Simulation summary

BaPbMnO4 (I4mm) was studied in DFT (r2SCAN), where its magnetic moment per atom equals 0.00 Bohr magnetons per atom.
Within DFT (PBE), Al₂Os (P6₄22) is found to have an atomic volume of 14.1 A^3/atom.
Ru₃Na₆O₁₀ (P1) (pH: 7) was studied in a Pourbaix diagram (r²SCAN, with tabulated energies of ions and oxides), where its ΔG_pbx (pH 7, 1.23 V) equals 0.31 eV/atom, its atomic fraction lost to dissolution or gas evolution at pH 7 and 1.23 V (excluding O and H) equals 67 % and its volume of oxygen-bearing solid decomposition products relative to the original volume at 1.23 V and pH 7 equals 0.4.
Within DFT (r2SCAN), VNbGdN₄ (Amm2) is found to have a magnetic moment per atom of 0.94 Bohr magnetons per atom.
Within DFT (r2SCAN), GePH (P2₁3) is found to have a crystal density of 3.44 g/cm^3, an energy above the lowest-energy combination of other phases of 97 meV per atom and an atomisation energy per atom of 3.13 eV/atom.
ZnTaTi (P4/nmm) was studied in DFT (r2SCAN), where its crystal density equals 9.90 g/cm^3, its energy above the lowest-energy combination of other phases equals 108 meV per atom, its atomisation energy per atom equals 4.77 eV/atom and its total density of states (TDOS) at EF equals 0.66 per eV per atom.
Within DFT (r2SCAN), Pd₂RbSb₂ (I4/mmm) (no spin) is found to have a crystal density of 6.43 g/cm^3, an atomisation energy per atom of 3.29 eV/atom and a total density of states (TDOS) at EF of 0.49 per eV per atom.
La4O4SeS (P2/c) was studied in DFT (PBE), where its crystal density equals 5.93 g/cm^3, its energy above the lowest-energy combination of other phases equals 4 meV per atom and its atomisation energy per atom equals 6.63 eV/atom.
RhLuO₃ (R-3) (no spin) was studied in DFT (r2SCAN), where its crystal density equals 8.98 g/cm^3 and its atomisation energy per atom equals 5.94 eV/atom.
Within hybrid DFT (HSE06), TiCl₂F (P4₂/mmc) is found to have a calculated energy band gap of 2.63 eV.
Al₅Co₂Ta (I4/mmm) was studied in DFT (r2SCAN), where its crystal density equals 6.68 g/cm^3, its energy above the lowest-energy combination of other phases equals 23 meV per atom, its atomisation energy per atom equals 4.85 eV/atom and its total density of states (TDOS) at EF equals 0.14 per eV per atom.
Within r²SCAN+U, Co₂Ba₂O₅ (Ama2) is found to have a magnetic moment per atom of 0.00 Bohr magnetons per atom.
Within DFT (r2SCAN), W₂NbO₃ (P4/mmm) is found to have a maximum on-site magnetic moment of 0.20 μ_B, a magnetic polarization J of 0.14 T, a magnitude of the spin polarisation P at the Fermi energy of 24 % and an energy of the lowest non-ferromagnetic order relative to the ferromagnetic state of 0.0 meV per magnetic atom.
Within DFT (PBE), CaKPS₄ (P2₁/m) is found to have a ΔEf of -1.15 eV/atom.
Fe₂Li₇O₉ (P1) was studied in r²SCAN+U, where its atomic volume equals 8.2 A^3/atom.
KCs₆O₂Br (P-6m2) was studied in DFT (r2SCAN), where its atomic volume equals 50.3 A^3/atom.